Calculated properties

r2SCAN+U predicts that Mg2CrRuO6 (space group R3) has a total magnetic moment per atom of 0.0 μB/atom.
r2SCAN+rVV10 gives TiMg₃ScSb₄ (space group C2) a ΔH_f of -0.6 eV atom⁻¹.
r2SCAN+U gives Cs2SrFeI5F (space group Cm) a largest atomic magnetic moment of 3.31 μ_B, a saturation magnetization of 0.00 T and a magnetic energy difference ΔE = E_other − E_FM (lowest-energy other order) of -1 meV per magnetic atom.
DFT (r2SCAN) predicts that Nb₄O₅ (space group Cmmm) has a shear modulus of elasticity of 116 GPa and a Young's modulus of elasticity of 297 GPa.
r2SCAN+rVV10 predicts that Au₄NiS₃ (space group P1̄) has a total magnetic moment per atom of 0.0 μB/atom.
DFT (r2SCAN) predicts that W₅SrSi₃ (space group Pmma) has an energy above the convex hull of competing phases of 59 meV atom⁻¹.
DFT (r2SCAN) gives CaLaNi (space group Cmcm) a shear modulus of elasticity of 11 GPa and a Young's modulus of elasticity of 29 GPa.
r2SCAN+rVV10 gives BaSi₆N₈ (space group Imm2) a ρ of 3.88 g/cm^3, an energy above the convex hull of competing phases of -16 meV atom⁻¹ and a cohesive energy per atom of 6.01 eV atom⁻¹.
DFT (r2SCAN) gives Bi₂O₃ (space group Fdd2) a volume of 19 A^3/atom. Experiment gives Bi2O3 (P-421c) a volume of 16.91 Å³/atom (diffraction).
r2SCAN+U+rVV10 predicts that VAgNO₅ (space group C2/m) has a total magnetic moment per atom of 0.0 μB/atom.
DFT (r2SCAN) gives V2Tc8Mn6Ru8AlSi7 (space group Fm-3m) a largest atomic magnetic moment of 2.79 μ_B, a saturation magnetization of 0.00 T, a modulus of the electron spin polarization P(E_F) of 0.00 % and a magnetic energy difference ΔE = E_other − E_FM (lowest-energy other order) of -43 meV per magnetic atom.
DFT (r2SCAN) predicts that Be4Si2BPN8 (space group P1) has a ΔH_f of -1.3 eV atom⁻¹.
r2SCAN+rVV10 predicts that CdTh₅Ge₄ (space group R3m) has a ΔH_f of -0.7 eV atom⁻¹.
DFT (r2SCAN) gives AgRuV₂ (space group P4/mmm) (remark: the magnetic order is undecided) a largest atomic magnetic moment of 1.41 μ_B, a saturation magnetization of 0.34 T, a modulus of the electron spin polarization P(E_F) of 39 % and a magnetic energy difference ΔE = E_other − E_FM (lowest-energy other order) of 0.0 meV per magnetic atom.
DFT (r2SCAN) predicts that Be₄LiN₃ (space group P2₁) has a ρ of 2.38 g/cm^3, an energy above the convex hull of competing phases of 2 meV atom⁻¹ and a cohesive energy per atom of 5.03 eV atom⁻¹.
DFT (r2SCAN) gives VTiNd₂O₆ (space group C2/c) (remark: 4f moments left out) a total magnetic moment per atom of 0.0 μB/atom.
DFT (r2SCAN) gives MoZr₂CuN₄ (space group P2₁/m) a ΔH_f of -1.1 eV atom⁻¹.
r2SCAN+rVV10 gives SnSiO4 (space group Pbcn) a ΔH_f of -2.5 eV atom⁻¹.
DFT (r2SCAN) predicts that LuRu2Sn (space group Fm-3m) has a ΔH_f of -0.4 eV atom⁻¹.
r2SCAN+U gives Al₂MnCaO₆ (space group P2₁) (remark: the magnetic order is undecided) a largest atomic magnetic moment of 2.68 μ_B, a saturation magnetization of 0.00 T and a magnetic energy difference ΔE = E_other − E_FM (lowest-energy other order) of 0.0 meV per magnetic atom.
r2SCAN+U+rVV10 predicts that LaCoGeO5 (space group P212121) (no spin) has a ΔH_f of -2.4 eV atom⁻¹.
r2SCAN+rVV10 predicts that ScPdTe₃ (space group P4mm) has a ρ of 7.14 g/cm^3, an energy above the convex hull of competing phases of 206 meV atom⁻¹, a cohesive energy per atom of 3.93 eV atom⁻¹ and a DOS at the Fermi level of 0.40 per eV per atom.
DFT (r2SCAN) gives PtFe (space group Imma) a total magnetic moment per atom of 1.8 μB/atom. When PtFe (L1_0, P4/mmm) is measured, the saturation moment per atom is 1.7 μB (approximate value, magnetometry).
DFT (r2SCAN) predicts that Ti₂Rb₄NH₂OF₁₅ (space group P1) has a ρ of 3.34 g/cm^3, an energy above the convex hull of competing phases of 10 meV atom⁻¹ and a cohesive energy per atom of 4.37 eV atom⁻¹.
DFT (r2SCAN) predicts that IrBi₄O₉ (space group R3̄c) has a shear modulus of elasticity of 29 GPa and a Young's modulus of elasticity of 73 GPa.
G0W0 with spin-orbit coupling gives Fr4HgSb2 (space group R-3m) a calculated band-gap energy of 1.3 eV.
hybrid DFT (HSE06) gives SbB2O3F3 (space group C2) a calculated minimum direct energy gap of 6.53 eV.
r2SCAN+rVV10 predicts that Ni₃Fe₃Sb₄ (space group C2/m) has a volume of 17 A^3/atom.
DFT (r2SCAN) gives CuMn₃Ba₂As₃Te (space group P4/nmm) a volume of 24 A^3/atom.
the RPA on the volume (on PBEsol's orbitals) predicts that BeNa₂O₂ (space group C2/m) has a V_0 (RPA) of 13.44 A^3/atom. When BeNa2O2 (P21) is measured, the volume is 11.89 Å³/atom (diffraction).
r2SCAN+U predicts that Rh₂AlFeO₆ (space group R3) has a total magnetic moment per atom of 0.0 μB/atom.
DFT (r2SCAN) gives the (2 1 1) surface of TbAg₈K₅F₃₂ (space group P422) (remark: perhaps lowered by a distortion) a surface energy γ of 0.3 J/m^2.